Q: What does MS0 give for MgLu2HfO6 (space group R3) (remark: doubtful: it includes the strain energy of another functional's geometry)?
A: The formation enthalpy is -3.54 eV/atom.

Q: What does GGA-PBEsol give for cubic Ta5W3 (space group Im-3m)?
A: The formation enthalpy is -0.06 eV/atom.

Q: What does HSE06 give for rhombohedral CdPb2S5Sn2 (space group R-3m)?
A: The formation enthalpy is -0.46 eV/atom.

Q: What does GGA-PBEsol give for triclinic BaO12S4Sc2 (space group P-1)?
A: The formation enthalpy is -2.21 eV/atom.

Task: estimate the AM05 result for trigonal Ca2ISb (space group P3m1).
Answer: formation enthalpy -1.24 eV/atom

Task: estimate the GGA-PBEsol result for orthorhombic Co2NiPt (space group Pmma).
Answer: formation enthalpy -0.05 eV/atom

Q: What does rVV10 give for tetragonal Te2V5 (space group I4/mmm)?
A: The formation enthalpy is -0.06 eV/atom.

Q: What does AM05 give for tetragonal Cu3Ga2Sb (space group P4/mmm)?
A: The formation enthalpy is 0.09 eV/atom.

Q: What does rVV10 give for C8H24N6NiO4 (space group P-1)?
A: The formation enthalpy is -0.27 eV/atom.

Task: estimate the RPA@r2SCAN result for orthorhombic Se4VW (space group Cmm2).
Answer: formation enthalpy -0.67 eV/atom

Q: What does vdW-DF2 give for trigonal Al2C2Hf3Ta (space group P-3m1)?
A: The formation enthalpy is -0.65 eV/atom.

Q: What does AM05 give for tetragonal Ag2PtY3 (space group P4/mmm) (remark: doubtful: it includes the strain energy of another functional's geometry)?
A: The formation enthalpy is -0.60 eV/atom.

Q: What does PET-OMAD-S (machine-learned potential) give for hexagonal B2InP3 (space group P63/m) (remark: doubtful: it includes the strain energy of another functional's geometry)?
A: The formation enthalpy is 0.23 eV/atom.

Q: What does vdW-DF-cx give for trigonal CoPd2PtSi5 (space group P3m1) (remark: doubtful: it includes the strain energy of another functional's geometry)?
A: The formation enthalpy is -0.28 eV/atom.

Q: What does GGA-PBEsol give for orthorhombic BiC2Sb3Y8 (space group Amm2)?
A: The formation enthalpy is -0.84 eV/atom.

Task: estimate the r²SCAN result for SnPb4S3Se2 (space group I4/mmm).
Answer: formation enthalpy -0.62 eV/atom

Q: What does HSE06 give for orthorhombic Au2CdGeSe4 (space group Amm2) (remark: doubtful: it includes the strain energy of another functional's geometry)?
A: The formation enthalpy is -0.17 eV/atom.

Q: What does BLYP give for cubic CsF6Rb2Rh (space group Fm-3m) (remark: doubtful: it includes the strain energy of another functional's geometry)?
A: The formation enthalpy is -2.52 eV/atom.

Q: What does HSE06 give for IrPtCuAl3 (space group Pmm2) (remark: doubtful: it includes the strain energy of another functional's geometry)?
A: The formation enthalpy is -0.26 eV/atom.

Q: What does MACE-MPA-0+D3(BJ) (machine-learned potential) give for quartz (O2Si) (space group P3221)?
A: The formation enthalpy is -3.00 eV/atom.
In experiments on it, the formation enthalpy is -910.9 kJ/mol (298 K, Kubaschewski thermochemical tables).

Task: estimate the OFR2 result for orthorhombic AgAlCuPt (space group Pmmm).
Answer: formation enthalpy -0.36 eV/atom

Q: What does HSE06 give for HfNi4Zn2Ge (space group P4/mmm)?
A: The formation enthalpy is -0.32 eV/atom.

Q: What does rSCAN give for trigonal BaCu2P2Sn (space group P-3m1) (remark: doubtful: it includes the strain energy of another functional's geometry)?
A: The formation enthalpy is -0.39 eV/atom.

Q: What does AM05 give for orthorhombic AsBi3Ga3In (space group Amm2)?
A: The formation enthalpy is -0.03 eV/atom.

Task: estimate the SOGGA result for LaMnRuP2 (space group F222) (remark: doubtful: it includes the strain energy of another functional's geometry).
Answer: formation enthalpy -1.07 eV/atom

Q: What does OFR2 give for rhombohedral BiCuGeSe (space group R3m) (remark: doubtful: it includes the strain energy of another functional's geometry)?
A: The formation enthalpy is -0.02 eV/atom.

Q: What does RPA@r2SCAN give for tetragonal Al4Pt3Ru (space group P4/mmm)?
A: The formation enthalpy is -0.94 eV/atom.

Task: estimate the GGA-PBEsol result for trigonal HgS3SeZn3 (space group P3m1).
Answer: formation enthalpy -0.59 eV/atom

Task: estimate the PET-OMat-S (machine-learned potential) result for monoclinic As5Ga2In3 (space group C2).
Answer: formation enthalpy -0.27 eV/atom

Task: estimate the optPBE-vdW result for Sr3PbSn2O9 (space group P-3m1) (remark: doubtful: it includes the strain energy of another functional's geometry).
Answer: formation enthalpy -2.18 eV/atom

Q: What does MACE-MPA-0 (machine-learned potential) give for tetragonal Cu5Ru3Ta8 (space group P4mm)?
A: The formation enthalpy is -0.07 eV/atom.

Q: What does r²SCAN give for orthorhombic S2Zr (space group Pmmn)?
A: The formation enthalpy is -1.56 eV/atom.
Experiment gives S2Zr (P-3m1) a formation enthalpy of -576.9 kJ/mol (at 298 K).